Compound & Symmetry & Case & Theory & Remark & Result & experimental value \\
\hline
AgAlCu$_3$ & R3m, #160 & - & EAM (force field) & - & shear modulus (Hill average) 27.22 GPa; Young's modulus (Hill average) 75.27 GPa; elastic constant C11 157.0 GPa; elastic constant C12 86.09 GPa; elastic constant C13 78.28 GPa; elastic constant C33 162.4 GPa & - \\
BaO$_6$Ru$_2$Sr & P4/mmm, #123 & - & DFT (PBEsol) & - & lattice constant a 3.947 Å; lattice constant c 7.887 Å; density 7.069 g/cm³; mean distance to the nearest neighbour 2.128 Å; shortest distance from Sr to its first shell of neighbours 2.742 Å; longest distance from Sr to its first shell of neighbours 2.791 Å & - \\
rhombohedral lithium niobate & R3c, #161 & ε_[11$\bar{2}$0] = -2%, uniaxial & PET-MAD-S 1.6+D3(BJ) (machine-learned potential) & - & energy relative to the unstrained cell 2.311 meV/atom; uniaxial stress, positive in tension -3.538 GPa & - \\
vacancy-ordered double perovskite K2PtBr6 & Fm-3m & on the lattice of K2PtCl6 & HSE06@PBE & - & calculated smallest direct gap 1.776 eV & - \\
HfO$_4$Sn & Cmmm, #65 & - & DFT (PBEsol) & - & volume 12.3 Å³ per atom & - \\
LiCuS & P63/mmc & +3% biaxial strain in the (0001) plane, other dimensions held & DFT (PBEsol) & - & hole mass (harmonic mean over directions) 0.221 m_e & - \\
corundum vanadium(III) oxide & R$\bar{3}$c, #167 & - & DFT-LDA & - & net moment 0.00 μB per atom & - \\
ordered Sn$_{0.75}$Si$_{0.25}$ & P$\bar{4}$m2, #115 & ε_[110] = +1.6%, uniaxial & PET-OMAD-S (machine-learned potential) & - & energy relative to the unstrained cell 0.979 meV/atom; uniaxial stress, positive in tension 0.647 GPa & - \\
Nb$_2$ReTa & P2/m, #10 & - & DFT (PBEsol) & - & density of states within about 0.2 eV of the Fermi level 0.674 states/eV per atom; mean Fermi velocity 5.798 10⁵ m/s & - \\
beta-cobalt aluminide & - & - & DFT (PBE) & without LO-TO splitting & top optical phonon 328 cm⁻¹ & - \\
Ga$_2$InN$_4$Y & I$\bar{4}$, #82 & - & DFT (PBEsol) & - & volume 13.8 Å³ per atom & - \\
AlGaInP$_3$ & P3m1, #156 & P3m1 atomic arrangement with 33% mixed pairs & GFN1-xTB (tight binding) & - & volume 23.1 Å³ per atom & - \\
ordered MoSe$_{0.25}$Te$_{1.75}$ & P3m1, #156 & - & rev-vdW-DF2 & - & energy of formation -0.30 eV per atom & - \\
Co3Fe2Ni5 & P4/mmm & - & DFT (PBE) & - & density of states within about 0.2 eV of the Fermi level 1.343 states/eV per atom; spin polarisation near the Fermi level -78.81 %; largest spin moment on one atom 2.834 μB & - \\
Al$_5$Ti$_3$ & Pmmm, #47 & (001) in-plane biaxial strain of +1.5% & MACE-MPA-0 (machine-learned potential) & - & energy relative to the unstrained cell 4.114 meV/atom; mean in-plane stress, positive in tension 2.641 GPa & - \\
cadmium zirconate (CdZrO$_3$) & R3c, #161 & - & DFT (PBEsol) & - & lattice constant a 5.548 Å; lattice constant c 14.48 Å; density 6.494 g/cm³; mean distance to the nearest neighbour 2.088 Å; shortest distance from Cd to its first shell of neighbours 2.221 Å; longest distance from Cd to its first shell of neighbours 2.508 Å & - \\
skutterudite LaP$_{12}$Ru$_4$ & - & (001) in-plane biaxial strain of -0.5% & DFT (PBEsol) & - & density 5.891 g/cm³; mean distance to the nearest neighbour 2.343 Å; shortest distance from P to its first shell of neighbours 2.280 Å; longest distance from P to its first shell of neighbours 2.345 Å; strain normal to the (001) plane 0.355 % & - \\
strontium tungstate (SrWO$_4$) & I4$_1$/amd, #141 & using the CaWO$_4$ cell parameters & HSE06@PBE & - & calculated band gap 6.34 eV & - \\
Al$_4$CN$_3$Ti$_8$ & P$\bar{3}$m1, #164 & (0001) in-plane biaxial strain of -1% & DFT (PBEsol) & - & volume 12.9 Å³ per atom & - \\
ordered Cd$_{0.5}$Zn$_{0.5}$Te & R3m, #160 & (0001) in-plane biaxial strain of -3.6% & DFT (PBE) & - & strain normal to the (0001) plane 2.483 % & - \\
GaNbO$_6$Pb$_2$ & P4/mmm, #123 & using the Pb$_2$InNbO$_6$ cell parameters & DFT (PBEsol) & - & calculated smallest direct gap 1.472 eV & - \\
AlAu$_2$BiO$_4$ & P$\bar{3}$m1, #164 & - & r2SCAN meta-GGA & - & hole mass (harmonic mean over directions) 0.461 m_e & - \\
AgAuZn$_2$ & Fm$\bar{3}$m, #225 & - & PBEsol+SOC & - & calculated band gap 0.00 eV & - \\
Hf$_2$N$_4$TiZr & Cmmm, #65 & - & DFT (PBEsol) & - & lattice constant a 6.280 Å; lattice constant b 8.884 Å; lattice constant c 3.147 Å; density 10.44 g/cm³; mean distance to the nearest neighbour 2.197 Å; shortest distance from Hf to its first shell of neighbours 2.222 Å & - \\
carbon (C) & Fd$\bar{3}$m, #227 & - & DFT-LDA & - & shear modulus (Hill average) 550.6 GPa; Young's modulus (Hill average) 1183 GPa; elastic constant C11 1109 GPa; elastic constant C12 140.7 GPa; elastic constant C44 600.1 GPa & shear modulus = 533.4 GPa (diamond, isotropic average), Young's modulus = 1140 GPa (diamond), C11 = 1079 GPa (cubic, single crystal), C12 = 125 GPa (cubic, single crystal), C44 = 578 GPa (diamond, single crystal, 298 K, adiabatic) \\
orthorhombic platinum monogermanide & - & - & DFT (PBEsol) & - & volume 16.4 Å³ per atom & volume = 16.08 Å³/atom (diffraction) \\
ClO$_4$Tl & F$\bar{4}$3m, #216 & (110) in-plane biaxial strain of +0.75% & DFT (PBE) & - & volume 19.8 Å³ per atom & unstrained ClO4Tl (F-43m): volume = 18.36 Å³/atom (diffraction) \\
Cd$_6$SeTe$_5$ & P31m, #157 & (0001) in-plane biaxial strain of +1.6% & PBE+D3 & - & hole mass (harmonic mean over directions) 0.139 m_e & - \\
Na6CTe & P-6m2 & on the lattice of Na6CSe & DFT (PBEsol) & - & mean distance to the nearest neighbour 2.606 Å; mean distance from the Te site to its 11 nearest neighbours 3.186 Å & - \\
GaN$_3$Sc$_2$ & P4/mmm, #123 & - & HSEsol & - & calculated smallest direct gap 1.181 eV & - \\
BaCaHf2O6 & Pmm2 & - & CHGNet 0.3.0 (machine-learned potential) & - & volume 14.5 Å³ per atom & - \\
litharge (lead(II) oxide) & - & - & HSE06 hybrid DFT & - & calculated band gap 1.94 eV & band gap = 1.8 eV (tetragonal alpha-PbO (litharge), single crystal, reflectivity) \\